DFT results

GFN1-xTB (tight binding) gives trigonal MoNbS$_2$Se$_2$ (P3m1, #156) a cell volume per atom of 17.6 A^3/atom.
PET-OMAD-S (machine-learned potential) predicts that AlMo$_3$C$_2$ MAX phase has a c$_{44}$ of 137.7 GPa, a Poisson's ratio from the Hill-averaged bulk and shear moduli of 0.291, a speed of sound (longitudinal, polycrystalline) of 6.711 km/s, a polycrystalline transverse sound velocity of 3.641 km/s and a Debye temperature (elastic) of 526.8 K.
DFT (PBE) predicts that tetragonal ScAsO$_4$ (I$\bar{4}$m2, #119) (keeping the ScSbO$_4$ lattice) has a calculated lowest direct band-gap energy E$_{dir}$ of 4.355 eV.
PET-OMAD-S (machine-learned potential) gives trigonal ZnCdS$_2$ (P3m1, #156) a bulk modulus K of 66 GPa.
GFN1-xTB (tight binding) gives fcc Rh a cell volume per atom of 14.2 A^3/atom. In experiments on it, the volume is 13.75 Å³/atom (diffraction).
DFT (PBEsol) predicts that orthorhombic GeSc$_2$Te$_4$ (F222, #22) has a cell parameter a of 8.236 Å, a unit-cell edge length b of 8.239 Å, a unit-cell edge length c of 11.54 Å, a density of 5.708 g/cm³ and an average nearest-neighbour interatomic distance of 2.884 Å.
MACE-MPA-0 (machine-learned potential) gives CrGa4 (Im-3m) a cell volume per atom of 18.4 A^3/atom.
DFT (r2SCAN) predicts that hexagonal TaN (P6$_3$/mmc, #194) has a density of states within about 0.2 eV of the Fermi energy of 0.240 states/eV per atom and a ⟨v$_F$⟩ of 5.007 10⁵ m/s.